Calculated properties

Q: What does PBEsol give for Cd2HgSe3 [P-4m2]?
A: The lowest optical phonon at the zone centre (negative if imaginary) is 22.18 cm⁻¹.

Q: What does HSE06 give for RbAgSe [P63/mmc]?
A: The calculated band gap is 1.0 eV.

Q: What does r2SCAN give for YScAl2N4 [P4/mmm]?
A: The lowest optical phonon at the zone centre (negative if imaginary) is -248.4 cm⁻¹.

Task: estimate the PBEsol result for hexagonal perovskite BaNiO3 ((0001)-plane biaxial strain: +2%) (remark: doubtful).
Answer: mean electronic relative permittivity 6.146 and long-wavelength refractive index (mean over directions) 2.479

Task: estimate the BLYP result for Al3Sc2Au2Zn [P-4m2].
Answer: density of states within about 0.2 eV of the Fermi level 0.392 states/eV per atom

Q: What does PBEsol give for Lu2CuAu [Fm-3m] (lattice fixed to that of Y2CuAu)?
A: The lowest optical phonon at the zone centre (negative if imaginary) is 50.95 cm⁻¹.

Task: estimate the TASK result for Ba4H4At3I [I4mm].
Answer: mean electron effective mass 0.52 m_e

Task: estimate the rVV10 result for La2InSbTe6 [Cm].
Answer: mean electron effective mass 0.38 m_e

Task: estimate the SCAN result for Al5P3As2 [Imm2] (remark: doubtful: it includes the strain energy of another functional's geometry).
Answer: formation energy -0.7 eV/atom

Q: What does DD-RSH-CAM give for Ba2HfZrO6 [P4/mmm] (-2.4% biaxial strain in the (001) plane)?
A: The calculated band gap is 5.9 eV.

Task: estimate the rVV10 result for AsF4 [P1].
Answer: volume 14 Å³/atom

Task: estimate the SevenNet-l3i5 (machine-learned potential) result for LiLuZn [P-62m] (remark: without LO-TO splitting).
Answer: highest zone-center phonon frequency 427 cm-1

Task: estimate the DD-RSH-CAM result for RbCsGaF5 [Pmmm].
Answer: calculated band gap 12.4 eV

Task: estimate the PBEsol result for Ag3BiTe4 [I4/mmm].
Answer: formation energy 0.0 eV/atom

Task: estimate the HSE06 result for CoSc2 [I4/mcm] (remark: without LO-TO splitting).
Answer: highest zone-center phonon frequency 257 cm-1

Task: estimate the r2SCAN result for Hf2PdAg [Fm-3m].
Answer: density of states within about 0.2 eV of the Fermi level 1.054 states/eV per atom and mean Fermi velocity 3.886 10⁵ m/s

Q: What does PET-OMat-S (machine-learned potential) give for Hf2ZrTi3N6 [C2/m] (P = 12 GPa)?
A: The volume is 10 Å³/atom.

Q: What does HSE06 give for In4NPSbAs [I-4]?
A: The volume is 25 Å³/atom.

Task: estimate the PET-OMat-S+D3(BJ) (machine-learned potential) result for KSbSe2 [R-3m].
Answer: formation energy -0.7 eV/atom

Task: estimate the r2SCAN+rVV10 result for HfZrSe3Te [P3m1].
Answer: lowest optical phonon at the zone centre (negative if imaginary) 22.70 cm⁻¹

Q: What does PET-MAD-S 1.6+D3(BJ) (machine-learned potential) give for Mg3V2O8 [Cmce] ((001)-plane biaxial strain: -1%)?
A: The volume is 11 Å³/atom.

Q: What does MVS give for Ga2Al2P3Sb [Amm2]?
A: The hole mass (harmonic mean over directions) is 0.257 m_e.

Q: What does r2SCAN give for BaLa3 [P4/mmm]?
A: The resistivity times mean free path, ρλ (in the basal plane) is 14.08 10⁻¹⁶ Ω m² and the resistivity times mean free path, ρλ (along c) is 19.72 10⁻¹⁶ Ω m².

Task: estimate the HSE12s result for MgZnO2 [P4/mmm].
Answer: volume 9 Å³/atom

Task: estimate the MACE-MPA-0 (machine-learned potential) result for ε-Au3In ((001)-plane biaxial strain: +0.75%).
Answer: volume 19 Å³/atom
Experimentally, unstrained Au3In (Pmmn) has a volume of 17.98 Å³/atom (diffraction).

Q: What does SCAN give for NaGaTe2 [I4/mcm] (remark: doubtful: it includes the strain energy of another functional's geometry)?
A: The formation energy is -0.7 eV/atom.

Task: estimate the HSE06 result for Sr2CuZn [Amm2] (lattice fixed to that of Sr2IrZn).
Answer: density of states within about 0.2 eV of the Fermi level 0.570 states/eV per atom and mean Fermi velocity 4.786 10⁵ m/s

Task: estimate the PBEsol result for Hg4S3Se [I4/mmm] (on the lattice of Cd4S3Se).
Answer: density of states within about 0.2 eV of the Fermi level 0.452 states/eV per atom

Task: estimate the HSE06 result for Y2SbSe [P4/mmm].
Answer: lowest optical phonon at the zone centre (negative if imaginary) 68.24 cm⁻¹

Task: estimate the PET-OMat-S (machine-learned potential) result for SrAu5Zn [I-4m2].
Answer: bulk modulus 92 GPa

Task: estimate the AM05+SOC result for TiPtCu2 [P4/mmm] (lattice fixed to that of HfPtCu2).
Answer: net magnetic moment 0.1 μB/atom

Q: What does r2SCAN+SOC give for SrCaSi4 [I-4m2]?
A: The density of states within about 0.2 eV of the Fermi level is 0.271 states/eV per atom.